1. Cs2PdF6 [Fm-3m, No. 225]: GGA-PBEsol calculated largest eigenvalue gap in the neighborhood of the Fermi level 2.253 eV, calculated occupied-unoccupied gap 2.253 eV
2. Pt2Mo-type MoNi2 [Immm], (001) surface, 3.8 Å film: GGA-PBEsol electronic density of states near the Fermi level (within about 0.2 eV) 2.159 states/eV per atom
3. m-HfO2, (010) surface plane, slab thickness = 10.4 Å: HSE03 calculated smallest valence-to-conduction band gap at the same k-point 2.730 eV; vs observed: bulk HfO2 (monoclinic, P21/c): smallest direct gap = 5.61 eV (powder, 300 K, diffuse reflectance)
4. LiGaCl4 [C2/m], sheet, 2 layers: DFT-LDA CBM depth below vacuum 4.90 eV
5. YIn2Cu3O6 [C2/m, No. 12]: GGA-PBEsol shortest interatomic distance 1.815 Å
6. Mg4Ti2SiGeO12 [R3]: DFT-LDA conduction-band effective mass 1.38 m_e
7. ordered NbAs0.25P0.75 [C2, No. 5]: r²SCAN electronic density of states near the Fermi level (within about 0.4 eV) 0.230 states/eV per atom
8. Ni2InBi [Pmn2_1, No. 31], (100) surface plane, slab thickness = 6.0 Å: r²SCAN work function φ 4.45 eV